Calculated properties

1. ZrMoCS (P$\bar{6}$m2, no. 187): DFT-r2SCAN electronic DOS in a window of about ±0.2 eV centered on the Fermi energy 0.479 states/eV per atom
2. Nb2AsP3 (Cm): LAK (remark: doubtful: it includes the strain energy of another functional's geometry) ΔH$_{f}$ -0.63 eV/atom
3. indium gallium aluminum oxide (In$_{2}$GaAlO$_{6}$) (Cm, no. 8): MACE-MPA-0 (machine-learned potential) (remark: without LO-TO splitting) highest optical phonon frequency at Γ 723 cm⁻¹
4. InGaPAs (P3m1, no. 156): DFT-PBEsol lowest zone-centre optic mode frequency (negative when imaginary) 51.36 cm⁻¹
5. Si$_{2}$GeO$_{6}$ (C222, no. 21), uniaxially strained by -2% along [100]: PBEsol+D3 average volume per atom 14.4 Å³ per atom
6. Mo4S3O5, sheet: DFT-r2SCAN lowest zone-centre optic mode frequency (negative when imaginary) 192.8 cm⁻¹
7. lithium metatantalate (P4/mbm, no. 127): r²SCAN+rVV10 (remark: doubtful: it includes the strain energy of another functional's geometry) ΔH$_{f}$ -2.90 eV/atom [lab value: LiTaO3 (rhombohedral, R3c): formation enthalpy -1416 kJ/mol (powder, 298 K, oxide melt solution calorimetry with thermochemical cycle)]
8. NiClI, 2D form, in-plane ε$_{xx}$ = ε$_{yy}$ = +2.4%: DFT-PBEsol (remark: doubtful) net magnetic moment μ 0.67 μ_B/atom
9. niobium monoarsenide (I4$_{1}$md, no. 109): DFT-PBEsol lowest zone-centre optic mode frequency (negative when imaginary) 149.8 cm⁻¹
10. In4AlGaAs4Sb2 (P3m1): PET-OMAD-S (machine-learned potential) average volume per atom 28.4 Å³ per atom
11. scandium(III) oxide (P6/mmm, no. 191): MACE-MPA-0 (machine-learned potential) average volume per atom 15.2 Å³ per atom [lab value: Sc2O3 (Ia-3): volume 11.80 Å³/atom (diffraction)]
12. CaFe2Al2O7 (R-3c): DFT-r2SCAN highest spin moment of any atom 3.980 μ_B
13. aluminum vanadium carbide (AlVC$_{2}$) (P3m1, no. 156): PET-OMat-S (machine-learned potential) average volume per atom 11.4 Å³ per atom
14. NiAs-type nickel monotelluride (P6$_{3}$/mmc, no. 194), -0.5% biaxial strain parallel to (0001): MACE-MPA-0 (machine-learned potential) E$_{strained}$ − E$_{unstrained}$ 0.491 meV per atom, mean in-plane stress (negative in compression) -0.841 GPa
15. CuAu-ordered Ga$_{2}$AsSb (P$\bar{4}$m2, no. 115), -1.2% biaxial strain parallel to (001): DFT-r2SCAN cell length a 4.125 Å, c 5.962 Å, volumetric mass density 5.502 g/cm³, average nearest-neighbor distance ⟨d$_{NN}$⟩ 2.516 Å, shortest bond length from Ga to its first coordination sphere 2.486 Å, maximum first-shell Ga–neighbour separation r$_{max}$ 2.606 Å
16. GaAl2BN4 (Cm): DFT (LDA) (remark: doubtful: it includes the strain energy of another functional's geometry) ΔH$_{f}$ -1.03 eV/atom
17. zirconium titanium nitride (ZrTi$_{2}$N$_{3}$) (P$\bar{3}$m1, no. 164), uniaxially strained by +1.5% along [0001]: DFT-PBE electronic DOS in a window of about ±0.2 eV centered on the Fermi energy 0.382 states/eV per atom, E$_{strained}$ − E$_{unstrained}$ 2.417 meV per atom, uniaxial tensile stress (negative in compression) 5.080 GPa
18. Zn3S2Te (P3m1): DFT (LDA) modulus of rigidity (Hill average) 31.83 GPa, VRH-averaged elastic modulus E 83.05 GPa, elastic stiffness constant C$_{11}$ 120.1 GPa, elastic stiffness constant C$_{12}$ 47.01 GPa, elastic stiffness constant C$_{13}$ 42.15 GPa
19. Ti$_{3}$C$_{2}$Si (P6$_{3}$/mmc, no. 194), +0.8% biaxial strain parallel to (0001): DFT-PBE average volume per atom 12.2 Å³ per atom [lab value: unstrained Ti3C2Si (P63/mmc): volume 11.96 Å³/atom (diffraction)]
20. hafnium zirconium titanium oxide (Hf$_{2}$ZrTiO$_{8}$) (P$\bar{4}$2m, no. 111): HSEsol computed smallest valence-to-conduction band gap at the same k-point 5.103 eV
21. lanthanum silver indium antimonide (La$_{2}$AgInSb$_{4}$) (P$\bar{4}$m2, no. 115): PET-MAD-S 1.6 (machine-learned potential) ΔH$_{f}$ -0.78 eV/atom
22. MnBr2 (C2/m), +1.6% biaxial strain in the (001) plane: r²SCAN+rVV10 highest spin moment of any atom 4.509 μ_B, E$_{strained}$ − E$_{unstrained}$ 2.993 meV per atom, mean in-plane stress (negative in compression) 1.101 GPa [lab value: unstrained MnBr2 (CdI2 type, P-3m1): ordered moment 5 μB (for Mn)]
23. SiGe (R$\bar{3}$m, no. 166), +2% biaxial strain parallel to (10$\bar{1}$0): DFT-PBE strain along the (10$\bar{1}$0) plane normal -0.889 %
24. titanium monosilicide (Cmmm, no. 65), +4.5% biaxial strain parallel to (010): RPBE electronic DOS in a window of about ±0.2 eV centered on the Fermi energy 0.520 states/eV per atom, E$_{strained}$ − E$_{unstrained}$ 21.92 meV per atom, mean in-plane stress (negative in compression) 3.920 GPa
25. PdNiSi2 (Pmc21), -1% uniaxial strain along [001]: DFT-PBEsol cell length a 3.397 Å, length of lattice vector b 5.839 Å, c 5.293 Å, volumetric mass density 7.000 g/cm³, average nearest-neighbor distance ⟨d$_{NN}$⟩ 2.324 Å, shortest bond length from Pd to its first coordination sphere 2.388 Å
26. Ba2ScBiO6 (Amm2), on the lattice of Ba2ScTaO6: DFT-PBE average nearest-neighbor distance ⟨d$_{NN}$⟩ 2.225 Å, avg. NN distance at the Bi site (6 neighbors) 2.075 Å
27. lithium bismuth fluoride (LiBiF$_{4}$) (R$\bar{3}$m, no. 166): PBE+D3 (remark: without LO-TO splitting) highest optical phonon frequency at Γ 441 cm⁻¹
28. tungsten(IV) sulfide, 2D form: DFT-r2SCAN E$_{vac}$ − E$_{CBM}$ 4.02 eV
29. Sn2SSe3 (P-3m1), P-3m1 order with 25% unlike pairs: PBE+D3(BJ) average volume per atom 24.7 Å³ per atom
30. PbSiGe$_{2}$ (R3m, no. 160), uniaxially strained by -3% along [1$\bar{1}$00], zero transverse strain: LAK electronic DOS in a window of about ±0.2 eV centered on the Fermi energy 0.108 states/eV per atom
31. NbWCP (Pmma, no. 51): DFT-PBE electronic DOS in a window of about ±0.2 eV centered on the Fermi energy 0.496 states/eV per atom
32. intermetallic TaW (Cmmm, no. 65): r²SCAN+rVV10 average volume per atom 16.7 Å³ per atom